NaAlSi (P4/nmm) ((110) in-plane biaxial strain of +1%) was studied in PET-OMat-S (machine-learned potential), where its volume equals 21.3 Å³/atom. As measured, unstrained NaAlSi (P4/nmm) has a volume of 21.03 Å³/atom (diffraction).

Within optB88-vdW, L12 MnPt3 (Pm-3m) (AFM stacking of FM (111) layers) is found to have a magnetic moment of 0.00 μB/atom. Measurements on MnPt3 (Pm-3m) find a saturation moment per atom of 1.01 μB.

Within DFT (PBEsol), La2V2O9 (C2/m) is found to have a mean distance from the V site to its 6 nearest neighbours of 1.885 Å.

Ba2TiZrO6 (P4/mmm) ([100] axis strained uniaxially by -2%) was studied in DFT (PBEsol), where its computed smallest direct gap equals 2.267 eV.

Within GFN1-xTB (tight binding), an ultrathin sheet of NbMoSe3S is found to have a density of states within about 0.2 eV of the Fermi level of 0.752 states/eV per atom.

Hf3V5N8 (Pmm2) was studied in DFT (PBEsol), where its density equals 9.852 g/cm³, its mean distance to the nearest neighbour equals 2.080 Å, its lattice constant a equals 2.909 Å, its lattice constant b equals 10.47 Å, its lattice constant c equals 4.991 Å and its mean distance from the V site to its 6 nearest neighbours equals 2.087 Å.

Within SevenNet-0+D3(BJ) (machine-learned potential), ZnSnN2 (R3m) is found to have a volume of 13.7 Å³/atom.

Hf4WC5 (R-3m) (-0.5% biaxial strain in the (0001) plane) was studied in MACE-MPA-0 (machine-learned potential), where its energy relative to the unstrained cell equals 1.157 meV/atom and its mean in-plane stress, positive in tension equals -3.086 GPa.